First-principles data

crystal & space group & case & functional & remark & result & lab value \\
\hline
WSiC2 & R3m & - & DFT (PBE) & - & DOS within ~0.4 eV of E_F 0.417 states/eV per atom & - \\
Al2RhRu & - & thin film exposing the (110) face, thickness ~10 Å, Si replacing the outermost Al atoms & vdW-DF-cx & - & DOS within ~0.2 eV of E_F 0.446 states/eV per atom & - \\
Mo & Im-3m & (110) surface, 17.6 Å film & PET-OMat-S (machine-learned potential) & - & surface energy σ 2.8 J/m^2 & Mo (bcc, Im-3m): mean surface energy 2.2 J/m² \\
TiZrHf2O8 & Pm & O-site N (site 1 of 8), on 1 of 16 sublattice sites & DFT (PBE) & doubtful & largest atomic spin magnetic moment 0.479 μB & - \\
AlCl3 & - & sheet & HSE06@PBE & - & calculated widest gap in the density of states around E_F 7.123 eV; calculated energy gap between occupied and unoccupied states 7.123 eV & - \\
PdNi2 & P-3m1 & - & r2SCAN meta-GGA & doubtful: it includes the strain energy of another functional's geometry & E_form 0.1 eV/atom & - \\
ordered Ga0.5Al0.5P & P-4m2 & (100) surface, 13.6 Å thick & DFT (PBE) & - & surface energy σ 0.8 J/m^2 & - \\
ThB6 & Pm-3m & Th-site Hf, on 1 of 4 sublattice sites & PET-OMat-S (machine-learned potential) & - & substitutional energy 2.9 eV & - \\
AlInCdO4 & R3m & (11-20) surface, 6.7 Å thick & DFT (PBE) & - & EA 4.8 eV & - \\
ordered W0.75Mo0.25S2 & P-6m2 & neutral W vacancy (site 1 of 2), 48-atom simulation cell & r²SCAN+rVV10 & - & calculated energy gap between occupied and unoccupied states 0.000 eV & - \\
ordered Sc0.8Al0.2N & C2/m & (100) surface, 4.5 Å thick & DFT-LDA & - & work function 3.7 eV & - \\
ordered Sc0.5In0.5N & P4/mmm & (110) surface, 4.6 Å thick & DFT (PBE) & doubtful: the gap is so narrow that the bands may be crossed or inverted & calculated E_g^dir 0.594 eV & - \\
SnO & Pmn21 & 2D slab, 1-layer slab & HSE06@PBE & - & calculated band-gap energy 3.4 eV & SnO (P4/nmm): optical gap 4.2 eV (nanostructure, 1 layer, electron energy-loss onset) \\
rhombohedral BiFeO3 & R3c & - & HSEsol & not the ground state & net spin moment 1.0 μB per atom & BiFeO3 (perovskite): saturation moment per atom 0.01 μB (in a saturating field, 5 K, weak ferromagnetism of canted antiferromagnet, epitaxial film, SQUID magnetometry) \\
KO3Br & R3m & (11-20) surface, 8.9 Å film & HSE06 hybrid DFT & - & calculated band-gap energy 5.8 eV & - \\
Mo3WSe2Te6 & Pm & 2D slab, layer count 2 & PBE+D3(BJ) & - & mean nearest-neighbour (NN) spacing 2.662 Å; thickness d from the bottommost to the topmost atom 23.68 Å; average spacing between adjacent layers 13.20 Å & - \\
W2CuLiNaO8 & P1 & - & r2SCAN meta-GGA & - & largest atomic spin magnetic moment 0.673 μB & - \\
ordered In0.5Ga0.5Te & P4/mmm & neutral Ga on the Te site (next to 4 Ga and 2 In), 32-atom simulation cell & DFT (PBE) & - & DOS within ~0.4 eV of E_F 0.391 states/eV per atom & - \\
ordered GaSe0.5S0.5 & P3m1 & 2D slab, 1-layer slab & HSE06@PBE & - & calculated band-gap energy 3.1 eV & - \\
LaTe2 & Pma2 & (100) surface, 11.3 Å thick & vdW-DF & - & work function 4.8 eV & - \\
In3AgAu7Ni5 & Amm2 & In-site Ga (next to 10 Au and 2 Ni), on 1 of 6 sublattice sites & DFT (PBEsol) & - & DOS within ~0.4 eV of E_F 0.622 states/eV per atom & - \\
Al2InScZn2O8 & C2/m & - & MACE-MPA-0+D3(BJ) (machine-learned potential) & - & E_form -2.6 eV/atom & - \\
WP & I41md & - & DFT (PBEsol) & - & cell length a 3.209 Å; c 11.11 Å & - \\
Al5Ni2 & C2/m & (100) surface, 13.3 Å thick & DFT (PBEsol) & - & work function 4.1 eV & - \\